Calculated properties

compound	symmetry	system	method	remark	result	expt.
GeSi2N4	Pm, no. 6	-	PBEsol	-	calculated electronic band gap 3.55 eV	-
ScIn3Te4	I-42m, no. 121	-	HSE06	doubtful: the step to a band edge, which was taken from another method's bands, may not hold here	calculated minimum vertical band gap 0.447 eV	-
ordered Ta0.5Nb0.5C	P-6, no. 174	-	PBEsol	-	lattice parameter along the a axis 5.239 Å; unit cell dimension c 6.006 Å	-
hexagonal cadmium sulfide	-	(10-10) slab, film thickness 10.7 Å	PBEsol	-	ionization potential 5.92 eV	CdS (P63mc): ionisation energy = 7.26 eV (photoemission)
ordered In0.5Al0.5As	R3m, no. 160	V_Al (q = 0) center (site 1 of 2), 32-atom host supercell, chemical potentials taken from the elemental phases	SevenNet-l3i5 (machine-learned potential)	-	defect formation energy 2.19 eV	-
Zr2Si	I4/mcm	(100) surface, 6.6 Å film	LDA	doubtful: it includes the strain energy of another functional's geometry	specific surface energy 2.73 J/m²	-
HfTaSe4	P-3m1	As substituting for Se (next to 3 Hf), 1 in 16	r²SCAN+D3(BJ)	-	D(E) averaged from about 0.4 eV below to about 0.4 eV above EF 0.346 states/eV per atom	-
LaSbO4	Pbcn	(001) surface, 7.7 Å film	r²SCAN+D3(BJ)	-	specific surface energy 1.42 J/m²	-
ZrSnS4	C2/m	sheet, 1 layer	LDA	doubtful: it includes the strain energy of another functional's geometry	formation energy per atom -1.04 eV per atom	-
Ta2WRu	P4/mmm, no. 123	(110) slab, film thickness 6.7 Å	r²SCAN+SOC	-	work function φ 4.71 eV	-
ordered GaP0.5Sb0.5	P3m1, no. 156	(11-20) slab, film thickness 8.3 Å	PBE	-	ionization potential 4.94 eV	-
AuCuAl2	P2_1/m, no. 11	-	PET-MAD-S 1.6 (machine-learned potential)	without LO-TO splitting	ω_max(Γ) 346 cm^-1	-
TiSi	-	(001) film, about 10 Å thick, with Al for the outermost Si	LDA	doubtful	work function φ 4.41 eV	-
Cu2Bi2Al2S3Cl8	P6_3/m, no. 176	Pb_Bi center, sublattice concentration 1/4	PBE+D3(BJ)	-	lattice parameter along the a axis 6.526 Å; unit cell dimension c 23.18 Å; average nearest-neighbor distance at the 3-coordinate dopant site 2.908 Å; atomic volume change ΔΩ/Ω0 0.425 %	-
NbCu	P63/mmc	(11-20) surface, 4.0 Å film	PBE	-	D(E) averaged from about 0.2 eV below to about 0.2 eV above EF 1.029 states/eV per atom	-
TiNbCN	P4/mmm, no. 123	(110) slab, film thickness 6.5 Å	PET-OMat-S (machine-learned potential)	-	specific surface energy 1.07 J/m²	-
InAl2	P-3m1, no. 164	-	PBE	-	formation energy per atom 0.15 eV per atom	-
orthorhombic magnesium silicon nitride	Pna2_1, no. 33	O_N center (site 1 of 2), 12.5% O doping	RPBE+D3	-	net spin magnetisation per cell 1 μB; maximum spin magnetic moment on a single atom 0.230 μB	-
SnGeS2Se2	C2/m, no. 12	two-dimensional structure, 2-layer slab	LDA	doubtful: the gap is so narrow that the bands may be crossed or inverted	calculated minimum vertical band gap 0.222 eV	-
MnFeNi	P3m1, no. 156	(11-20) slab, film thickness 6.1 Å	PBEsol	doubtful	work function φ 4.54 eV	-
ordered Mg0.4Zn0.6O	Cm, no. 8	Mn_Zn center (site 3 of 3), sublattice concentration 1/9	PBEsol+U	-	calculated energy of the lowest unoccupied state relative to the highest occupied state 1.076 eV	-
GeTiO3	-	two-dimensional structure	HSE03	-	calculated largest spacing between adjacent energy levels near the Fermi level 2.492 eV; calculated energy of the lowest unoccupied state relative to the highest occupied state 2.492 eV	-
ordered Cd0.5Zn0.5S	P3m1, no. 156	(11-20) slab, film thickness 3.9 Å	PBE	-	conduction band minimum below the vacuum level 3.63 eV	-
SnPtSe4	P2/m, no. 10	two-dimensional structure, 4-layer slab	rVV10	-	avg. NN distance rNN 2.608 Å; geometric thickness (center to center of the outermost atoms) 19.91 Å; average interlayer spacing 5.619 Å	-
CsCl-type TaMo	-	Zr_Ta center, sublattice concentration 1/16	PBEsol	-	lattice parameter along the a axis 3.202 Å; average nearest-neighbor distance at the 8-coordinate dopant site 2.799 Å; atomic volume change ΔΩ/Ω0 0.495 %	-
GaAs	P3m1	C substituting for As, 1 in 18	LDA	-	energy of substitution 2.43 eV	-
Be3ZnSTeSe2	Cm	-	r²SCAN+D4	-	formation energy per atom -0.82 eV per atom	-
ordered Mg0.5Zn0.5Te	R3m, no. 160	(11-20) slab, film thickness 6.6 Å	HSE06@PBE	-	conduction band minimum below the vacuum level 3.34 eV	-
Pt2Mo-type VNi2	Immm, no. 71	(001) slab, film thickness 7.5 Å	PBEsol	-	specific surface energy 3.06 J/m²	-
ordered In0.75Al0.25P	Pmm2, no. 25	-	PBE	-	calculated electronic band gap 0.96 eV	In0.75Al0.25P (alloy, P63mc): band gap = 2.05 eV (nanostructure, 300 K, cathodoluminescence)
TiTa3Mo4	Cmm2	-	PBEsol	-	lattice parameter along the a axis 3.186 Å; lattice constant b 4.575 Å; unit cell dimension c 17.79 Å	-
SiO2	-	(110) film, about 9 Å thick	optB88-vdW	-	conduction band minimum below the vacuum level 4.40 eV	-